Calculated properties

| Crystal | Symmetry | Case | Functional | Remark | Result | experiment |
|---|---|---|---|---|---|---|
| mercury dichloride | R-3m, #166 | - | vdW-DF-C09 | - | VRH shear modulus G 9.88 GPa; isotropic Young's modulus in the Voigt–Reuss–Hill (VRH) scheme 26.64 GPa; elastic stiffness constant C11 53.24 GPa; elastic stiffness constant C12 28.46 GPa; elastic stiffness constant C13 19.41 GPa | - |
| MgCuO₂ | Amm2, #38 | - | PET-OMat-S (machine-learned potential) | - | VRH shear modulus G 54.05 GPa; isotropic Young's modulus in the Voigt–Reuss–Hill (VRH) scheme 141.4 GPa; highest Gamma-point phonon wavenumber of the calculated cell 548.8 1/cm; Poisson's ratio (Voigt–Reuss–Hill average) 0.308; longitudinal sound speed in the polycrystalline material 6.611 km/s; polycrystalline transverse sound velocity 3.483 km/s | - |
| YSc2GaN4 | I4/mmm | - | SevenNet-l3i5 (machine-learned potential) | - | VRH shear modulus G 110.4 GPa; isotropic Young's modulus in the Voigt–Reuss–Hill (VRH) scheme 277.2 GPa; elastic stiffness constant C11 317.0 GPa; elastic stiffness constant C12 92.91 GPa; elastic stiffness constant C13 128.4 GPa; elastic stiffness constant C33 382.8 GPa | - |
| TaVSi₄ | P6₂22, #180 | - | PET-OMat-S (machine-learned potential) | - | VRH shear modulus G 124.9 GPa; isotropic Young's modulus in the Voigt–Reuss–Hill (VRH) scheme 303.5 GPa; energy relative to the P2 ordering 6.492 meV per atom; Poisson's ratio (Voigt–Reuss–Hill average) 0.215; longitudinal sound speed in the polycrystalline material 7.073 km/s; polycrystalline transverse sound velocity 4.259 km/s | - |
| TiNbCrN₃ | P-3m1, #164 | P-3m1 order with 33% unlike pairs | PET-OMat-S (machine-learned potential) | - | VRH shear modulus G 119.9 GPa; isotropic Young's modulus in the Voigt–Reuss–Hill (VRH) scheme 311.4 GPa; highest Gamma-point phonon wavenumber of the calculated cell 571.4 1/cm; energy relative to the P3m1 ordering 1.881 meV per atom; Poisson's ratio (Voigt–Reuss–Hill average) 0.298; longitudinal sound speed in the polycrystalline material 7.916 km/s | - |
| Pd₂PtNi₅ | Cmmm, #65 | - | MACE-MPA-0 (machine-learned potential) | - | VRH shear modulus G 79.42 GPa; isotropic Young's modulus in the Voigt–Reuss–Hill (VRH) scheme 209.8 GPa | - |
| barium metal | Im-3m, #229 | - | PET-OMAD-S (machine-learned potential) | - | VRH shear modulus G 5.43 GPa; isotropic Young's modulus in the Voigt–Reuss–Hill (VRH) scheme 13.06 GPa; elastic stiffness constant C11 13.60 GPa; elastic stiffness constant C12 4.19 GPa; elastic stiffness constant C44 5.98 GPa; Poisson's ratio (Voigt–Reuss–Hill average) 0.203 | shear modulus = 5 GPa, Young's modulus = 12.4 GPa (bcc), C11 = 12.6 GPa (single crystal), C12 = 8 GPa (single crystal), C44 = 9.5 GPa (single crystal), Poisson's ratio = 0.28 (bcc) |
| TlPbI3 | Pm-3m | - | DFT (r2SCAN) | - | VRH shear modulus G 6.55 GPa; isotropic Young's modulus in the Voigt–Reuss–Hill (VRH) scheme 17.47 GPa; elastic stiffness constant C11 43.67 GPa; elastic stiffness constant C12 4.45 GPa; elastic stiffness constant C44 2.46 GPa | - |
| Li₂SbNbS₆ | R-3, #148 | - | SevenNet-l3i5 (machine-learned potential) | - | VRH shear modulus G 16.88 GPa; isotropic Young's modulus in the Voigt–Reuss–Hill (VRH) scheme 43.47 GPa; elastic stiffness constant C11 53.87 GPa; elastic stiffness constant C12 18.56 GPa; elastic stiffness constant C13 26.43 GPa; elastic stiffness constant C33 58.42 GPa | - |
| Li₂CdSnS₄ | I-42m, #121 | - | PET-OMat-S+D3(BJ) (machine-learned potential) | - | VRH shear modulus G 16.33 GPa; isotropic Young's modulus in the Voigt–Reuss–Hill (VRH) scheme 43.46 GPa; elastic stiffness constant C11 60.22 GPa; elastic stiffness constant C12 42.66 GPa; elastic stiffness constant C13 34.12 GPa; elastic stiffness constant C33 48.64 GPa | - |
| AgPd₂Sn | Pmm2, #25 | - | MACE-MPA-0 (machine-learned potential) | - | VRH shear modulus G 22.10 GPa; isotropic Young's modulus in the Voigt–Reuss–Hill (VRH) scheme 61.99 GPa | - |
| LuRbTe₂ | I4/mcm, #140 | - | SevenNet-0 (machine-learned potential) | - | VRH shear modulus G 5.62 GPa; isotropic Young's modulus in the Voigt–Reuss–Hill (VRH) scheme 14.63 GPa; elastic stiffness constant C11 17.03 GPa; elastic stiffness constant C12 4.76 GPa; elastic stiffness constant C13 7.12 GPa; elastic stiffness constant C33 53.03 GPa | - |
| MgGeAs2 | I-42d | - | DFT-PBEsol | - | VRH shear modulus G 24.79 GPa; isotropic Young's modulus in the Voigt–Reuss–Hill (VRH) scheme 65.02 GPa; elastic stiffness constant C11 85.94 GPa; elastic stiffness constant C12 44.11 GPa; elastic stiffness constant C13 48.00 GPa | - |
| Fe2Co3Pt3 | Fmmm | - | MACE-MPA-0 (machine-learned potential) | - | VRH shear modulus G 99.24 GPa; isotropic Young's modulus in the Voigt–Reuss–Hill (VRH) scheme 258.2 GPa | - |
| 1T-hafnium(IV) selenide | P-3m1, #164 | - | MACE-MPA-0+D3(BJ) (machine-learned potential) | - | VRH shear modulus G 25.81 GPa; isotropic Young's modulus in the Voigt–Reuss–Hill (VRH) scheme 60.51 GPa; elastic stiffness constant C11 113.8 GPa; elastic stiffness constant C12 13.48 GPa; elastic stiffness constant C13 5.66 GPa; elastic stiffness constant C33 38.25 GPa | - |
| yttrium digermanate | C2/m, #12 | on the lattice of Y2Si2O7 | PET-OMAD-S (machine-learned potential) | - | VRH shear modulus G 28.65 GPa; isotropic Young's modulus in the Voigt–Reuss–Hill (VRH) scheme 80.48 GPa; Poisson's ratio (Voigt–Reuss–Hill average) 0.405; longitudinal sound speed in the polycrystalline material 5.939 km/s; polycrystalline transverse sound velocity 2.377 km/s; θ_D from elastic constants 341.3 K | - |
| Cu₅FBr₄ | I4/mmm, #139 | - | GFN1-xTB (tight binding) | - | VRH shear modulus G 7.59 GPa; isotropic Young's modulus in the Voigt–Reuss–Hill (VRH) scheme 21.86 GPa; elastic stiffness constant C11 78.26 GPa; elastic stiffness constant C12 50.18 GPa; elastic stiffness constant C13 47.89 GPa | - |
| LiAlS2 | P3m1 | - | SevenNet-l3i5 (machine-learned potential) | - | VRH shear modulus G 9.11 GPa; isotropic Young's modulus in the Voigt–Reuss–Hill (VRH) scheme 24.11 GPa; elastic stiffness constant C11 47.69 GPa; elastic stiffness constant C12 27.78 GPa; elastic stiffness constant C13 11.52 GPa; elastic stiffness constant C33 25.57 GPa | - |
| rock-salt cadmium(II) telluride | - | - | MACE-MPA-0 (machine-learned potential) | - | VRH shear modulus G 18.98 GPa; isotropic Young's modulus in the Voigt–Reuss–Hill (VRH) scheme 49.82 GPa; elastic stiffness constant C11 75.06 GPa; elastic stiffness constant C12 28.77 GPa; elastic stiffness constant C44 16.62 GPa; Poisson's ratio (Voigt–Reuss–Hill average) 0.312 | CdTe (F-43m): shear modulus = 14.2 GPa, Poisson's ratio = 0.4; CdTe (zincblende, F-43m): Young's modulus = 37 GPa |
| ordered CdSe₀.₅Te₀.₅ | P3m1, #156 | - | DFT-PBE | - | VRH shear modulus G 13.52 GPa; isotropic Young's modulus in the Voigt–Reuss–Hill (VRH) scheme 36.34 GPa; relative energy vs. the R3m polymorph 2.52 meV per atom | - |
| Al₃PAs₂ | P3m1, #156 | - | GFN1-xTB (tight binding) | - | VRH shear modulus G 31.05 GPa; isotropic Young's modulus in the Voigt–Reuss–Hill (VRH) scheme 80.90 GPa; elastic stiffness constant C11 117.9 GPa; elastic stiffness constant C12 47.86 GPa; elastic stiffness constant C13 39.34 GPa; elastic stiffness constant C33 125.9 GPa | - |
| γ-trisilicon tetranitride | - | - | DFT-PBE | - | VRH shear modulus G 248.6 GPa; isotropic Young's modulus in the Voigt–Reuss–Hill (VRH) scheme 581.5 GPa; elastic stiffness constant C11 513.9 GPa; elastic stiffness constant C12 182.9 GPa; elastic stiffness constant C44 326.6 GPa | shear modulus = 148 GPa (γ, spinel, nanoindentation), Young's modulus = 583.8 GPa (cubic spinel (gamma), ceramic, Brillouin scattering) |
| Zr3TaC4 | Pm-3m | - | DFT (r2SCAN) | doubtful | VRH shear modulus G 196.2 GPa | - |
| Zn4Te3Se | Pm-3m | - | SevenNet-l3i5 (machine-learned potential) | - | VRH shear modulus G 25.51 GPa; isotropic Young's modulus in the Voigt–Reuss–Hill (VRH) scheme 66.66 GPa; elastic stiffness constant C11 94.40 GPa; elastic stiffness constant C12 38.99 GPa; elastic stiffness constant C44 24.14 GPa | - |